Simulation summary

We ran PBEsol on NiAg2Co3 [#12] and found that its formation energy from the elements is 0.32 eV/atom. Experimentally, PbCsI3 (Pnma) has a formation enthalpy of -538.9 kJ/mol, or -1.117 eV/atom (solution calorimetry in DMSO). We ran r²SCAN on PbCsI3 [#63] and found that its formation energy from the elements is -1.34 eV/atom. When AlInCuLiTe2S2 [#1] is calculated with r²SCAN, the formation energy from the elements is -0.80 eV/atom. When In2BiSbTe6 [#6] is calculated with r2SCAN+rVV10, the formation energy from the elements is -0.29 eV/atom. When Sc3O4Br [#123] is calculated with MACE-MPA-0 (machine-learned potential), the formation energy from the elements is -3.23 eV/atom. We ran optB88-vdW on Zr2HfBC [#15] and found that its formation energy from the elements is -0.64 eV/atom. When Zn5S3SeTe [Imm2] is calculated with PET-OMAD-S (machine-learned potential), the formation energy from the elements is -0.68 eV/atom. We ran MS0 on Al4Ti2Hf [#139] and found that its formation energy from the elements is -0.40 eV/atom. When IrGe2 [#191] is calculated with PBEsol, the formation energy from the elements is 0.50 eV/atom. When Zn4CdMgTe6 [#156] is calculated with PBEsol, the formation energy from the elements is -0.45 eV/atom. We ran MACE-MPA-0 (machine-learned potential) on LiLa5S8 [#82] and found that its formation energy from the elements is -2.10 eV/atom. We ran r2SCAN+D3(BJ) on Mo3HfS5Te3 [#156] and found that its formation energy from the elements is -0.82 eV/atom. When LiICl2 [#166] is calculated with r²SCAN (remark: doubtful: it relaxed to a cell whose proportions differ from the given one's by over 8%), the formation energy from the elements is -0.92 eV/atom. We ran r2SCAN+rVV10 on Ca3Al4Ga2 [P-62m] and found that its formation energy from the elements is -0.39 eV/atom. When ScCsS2 [#194] is calculated with PET-OMAD-S+D3(BJ) (machine-learned potential), the formation energy from the elements is -1.95 eV/atom. When NaRb3I8 [#8] is calculated with PET-OMAD-S (machine-learned potential), the formation energy from the elements is -1.11 eV/atom. When SnAgY2 [#225] is calculated with PBEsol, the formation energy from the elements is -0.58 eV/atom. When PdBaSbO6 [#149] is calculated with r2SCAN+rVV10, the formation energy from the elements is -1.52 eV/atom. We ran PET-MAD-S 1.6 (machine-learned potential) on CdPbF6 [R-3] and found that its formation energy from the elements is -2.26 eV/atom. When NiMn2CoFe2 [#99] is calculated with HSE06 (remark: doubtful: it relaxed to a cell whose proportions differ from the given one's by over 8%), the formation energy from the elements is 0.03 eV/atom. We ran HSE06 on TlK2Cl3 [#71] and found that its formation energy from the elements is -1.75 eV/atom. When FeAlGa [Fdd2] is calculated with LDA, the formation energy from the elements is -0.33 eV/atom. We ran vdW-DF-cx on MoV2TiN4 [#156] (remark: doubtful: it includes the strain energy of another functional's geometry) and found that its formation energy from the elements is -1.46 eV/atom. When ReLi2Br5Cl [#1] is calculated with r2SCAN+rVV10 (remark: not the ground state), the formation energy from the elements is -1.27 eV/atom. When Ge5Si3C2 [#160] is calculated with r²SCAN, the formation energy from the elements is 0.45 eV/atom. When In2KCsO2 [#8] is calculated with N12, the formation energy from the elements is -0.97 eV/atom. When PbLi2GeTe2SSe [#8] is calculated with rVV10 (remark: doubtful: it includes the strain energy of another functional's geometry), the formation energy from the elements is -0.62 eV/atom. When SnInAg [#166] is calculated with HSE06 (remark: doubtful: it includes the strain energy of another functional's geometry), the formation energy from the elements is 0.10 eV/atom. We ran GAM on Pt3PdNb2Ti6 [#107] and found that its formation energy from the elements is -0.41 eV/atom. When NaRb5O2Te [#123] is calculated with PBEsol, the formation energy from the elements is -1.00 eV/atom. When Pb2SiS4 [#11] is calculated with vdW-DF2, the formation energy from the elements is -0.82 eV/atom. We ran LDA on Ga4TeSe2S [#6] and found that its formation energy from the elements is -0.51 eV/atom.